Computed values

NiAs-type NiS / r2SCAN meta-GGA / V/N: 14 Å³/atom [lab value: volume = 13.60 Å³/atom (diffraction)]
ordered Mg0.2Cd0.8Te (space group I-4m2) / r²SCAN+rVV10 / V/N: 34 Å³/atom